First-principles data

Q: What does r2SCAN+rVV10 give for potassium gallium zirconium bromide (KGaZrBr$_{6}$) [No. 163]?
A: The E$_{form}$ is -1.44 eV atom⁻¹.

Q: What does r²SCAN give for V$_{6}$Mo$_{5}$Ru intermetallic [No. 71]?
A: The E$_{form}$ is -0.21 eV atom⁻¹.

Q: What does r²SCAN give for YNiSi3 [Cmmm]?
A: The E$_{form}$ is -0.71 eV atom⁻¹.

Q: What does r²SCAN give for SrAl intermetallic [No. 63]?
A: The E$_{form}$ is -0.21 eV atom⁻¹.

Q: What does r²SCAN give for Li4CuTeO6 [C2]?
A: The E$_{form}$ is -1.71 eV atom⁻¹.

Task: estimate the r²SCAN result for V$_{13}$Fe$_{2}$ intermetallic [No. 2].
Answer: E$_{form}$ -0.04 eV atom⁻¹

Task: estimate the r2SCAN+rVV10 result for strontium indium sulfide [No. 66].
Answer: E$_{form}$ -1.28 eV atom⁻¹

Q: What does r2SCAN+rVV10 give for thallium yttrium chloride (TlYCl$_{6}$) [No. 148]?
A: The E$_{form}$ is -1.78 eV atom⁻¹.

Task: estimate the r2SCAN+rVV10 result for FeZr6Cl14 [Cmce].
Answer: E$_{form}$ -2.01 eV atom⁻¹

Task: estimate the r²SCAN result for Er2UO6 [Immm].
Answer: E$_{form}$ -3.79 eV atom⁻¹

Q: What does r²SCAN give for yttrium hafnium nitride (YHf$_{3}$N$_{4}$) [No. 194]?
A: The E$_{form}$ is -1.91 eV atom⁻¹.

Task: estimate the r²SCAN result for cobalt silicide (Co$_{5}$Si) [No. 12].
Answer: E$_{form}$ -0.12 eV atom⁻¹

Q: What does r²SCAN give for La$_{2}$Ni$_{16}$Cu intermetallic [No. 160]?
A: The E$_{form}$ is -0.12 eV atom⁻¹.

Task: estimate the r²SCAN result for TiTaV2Ge2 [P4mm].
Answer: E$_{form}$ -0.54 eV atom⁻¹

Task: estimate the r²SCAN result for CaYAgSn intermetallic [No. 216].
Answer: E$_{form}$ -0.59 eV atom⁻¹

Task: estimate the r2SCAN+U result for LiCu2O2 [Pnma].
Answer: E$_{form}$ -1.17 eV atom⁻¹
Experiment gives it a formation enthalpy of -555.8 kJ/mol (powder, 298 K, HCl solution calorimetry at room temperature).

Q: What does r2SCAN+U give for lanthanum neptunium oxide (LaNp$_{4}$O$_{12}$) [No. 2]?
A: The E$_{form}$ is -3.21 eV atom⁻¹.

Q: What does r²SCAN give for Y$_{2}$Cu$_{3}$ intermetallic [No. 63]?
A: The E$_{form}$ is -0.23 eV atom⁻¹.

Task: estimate the r²SCAN result for radium chromium nitride (Ra$_{2}$CrN$_{3}$) [No. 2].
Answer: E$_{form}$ -0.90 eV atom⁻¹

Q: What does r²SCAN give for lanthanum rhodium antimonide (La$_{2}$Rh$_{2}$Sb) [No. 127]?
A: The E$_{form}$ is -0.92 eV atom⁻¹.

Q: What does r²SCAN give for LaPd$_{4}$Ga intermetallic [No. 65]?
A: The E$_{form}$ is -0.83 eV atom⁻¹.

Q: What does r²SCAN give for strontium aluminum molybdenum oxide (Sr$_{3}$Al$_{2}$MoO$_{9}$) [No. 164]?
A: The E$_{form}$ is -3.07 eV atom⁻¹.

Q: What does r²SCAN give for lithium barium copper phosphide (LiBaCu$_{2}$P$_{2}$) [No. 164]?
A: The E$_{form}$ is -0.70 eV atom⁻¹.

Q: What does r²SCAN give for Ba$_{5}$Pt$_{2}$Au$_{2}$ intermetallic [No. 64]?
A: The E$_{form}$ is -0.78 eV atom⁻¹.

Task: estimate the r²SCAN result for calcium iridium germanide (CaIr$_{4}$Ge$_{2}$) [No. 136].
Answer: E$_{form}$ -0.48 eV atom⁻¹

Task: estimate the r2SCAN+rVV10 result for C$_{20}$H$_{24}$CuN$_{2}$O$_{4}$ [No. 2].
Answer: E$_{form}$ -0.24 eV atom⁻¹

Task: estimate the r²SCAN result for lead actinium gallium oxide (PbAc$_{3}$Ga$_{5}$O$_{14}$) [No. 150].
Answer: E$_{form}$ -2.54 eV atom⁻¹

Task: estimate the r²SCAN result for Ti$_{8}$CoGa$_{2}$ intermetallic [No. 71].
Answer: E$_{form}$ -0.25 eV atom⁻¹

Task: estimate the r²SCAN result for YPtAsO [P4/nmm].
Answer: E$_{form}$ -1.95 eV atom⁻¹

Q: What does r2SCAN+rVV10 give for FrRbTiSe3 [C2/m]?
A: The E$_{form}$ is -1.45 eV atom⁻¹.

Q: What does r²SCAN give for W$_{2}$PdPt$_{3}$ intermetallic [No. 25]?
A: The E$_{form}$ is -0.28 eV atom⁻¹.

Q: What does r²SCAN give for V$_{2}$Rh$_{3}$Pt$_{3}$ intermetallic [No. 47]?
A: The E$_{form}$ is -0.48 eV atom⁻¹.